Simulation summary

At the rVV10 level, trigonal TaSi₄C₃Ge₂ in P3m1 (pressurized to 0.5 GPa) shows an average volume per atom of 15 Å^3/atom.
According to DFT (LDA), hexagonal SnSe in P6₃/mmc has an average volume per atom of 26 Å^3/atom. In the lab, SnSe (Fm-3m) shows a volume of 27.27 Å³/atom (diffraction).
At the DFT-PBEsol level, fcc Ti shows an average volume per atom of 17 Å^3/atom. In the lab, Ti (P63/mmc) shows a volume of 17.66 Å³/atom (diffraction).
At the AM05 level, SiGe5P8 in Pm (at 1.5 GPa) shows an average volume per atom of 22 Å^3/atom.
According to WC, cubic AgCu₂Ge in F4̄3m (pressurized to 6 GPa) has an average volume per atom of 14 Å^3/atom.
According to PBE+D3(BJ), monoclinic MoSeTe in P2₁/m (biaxially strained by -1.6% in the (001) plane) has an average volume per atom of 22 Å^3/atom.
At the DFT-PBEsol level, tetragonal ScZn₂Ge in P4/mmm shows an average volume per atom of 16 Å^3/atom.
According to DFT-PBEsol, cubic Mg₃NCl₃ in Pm3̄m has an average volume per atom of 17 Å^3/atom.
According to DFT-PBE, tetragonal Mg₄SSeTe₂ in I4/mmm has an average volume per atom of 23 Å^3/atom.
At the DFT (r2SCAN) level, monoclinic Ag₃Zn₃Sn₂ in Pm (biaxially strained by -0.5% in the (010) plane) shows an average volume per atom of 19 Å^3/atom.
According to DFT-PBEsol, cubic GaSb has an average volume per atom of 29 Å^3/atom.
At the DFT-PBEsol level, orthorhombic Hf₄CN₃ in Cmmm (uniaxial strain ∥ [010]: -1.5%) shows an average volume per atom of 11 Å^3/atom.